Formula  Symmetry  Case  Method  Remark  Result  lab value
BeZn3Te4  I-42m  -  HSE  -  computed smallest direct gap 2.731 eV  -
KAuI2  C2/m  with the lattice vectors of TlAuI2  r²SCAN  -  total (electronic + ionic) dielectric constant 5.6  -
InAl2As3  Imm2  -3.6% biaxial strain in the (001) plane  PET-MAD-S 1.6 (machine-learned potential)  -  mean atomic volume 23.7 A^3/atom  -
K4Na3AgO4  I-42m  -  GGA-PBEsol  -  Hill-averaged shear modulus GH 16.34 GPa; Young's modulus E in the Hill approximation 43.53 GPa; ω_max(Γ) of the simulation cell 329.5 cm-1; E_mix (ref. KNaO and KAgO, both P4/nmm) -1.356 meV/atom; isotropic Poisson ratio (VRH) 0.332; polycrystalline longitudinal sound velocity 4.404 km s⁻¹  -
La3YO4Br2I2  I4mm  -  r²SCAN+D3(BJ)  -  conduction-band effective mass 0.95 mₑ  -
HfTi2InB  P4/mmm  -  HISS  -  computed VBM–CBM gap 0.00 eV  -
2H-SiC  P63mc  -1.2% uniaxial strain along [1-100]  GGA-PBEsol  -  mean atomic volume 10.2 A^3/atom  unstrained SiC (P63mc): volume = 10.34 Å³/atom (diffraction)
Y4Ga2O  I4/mmm  -  OFR2  doubtful: it includes the strain energy of another functional's geometry  formation energy per atom -1.27 eV/atom  -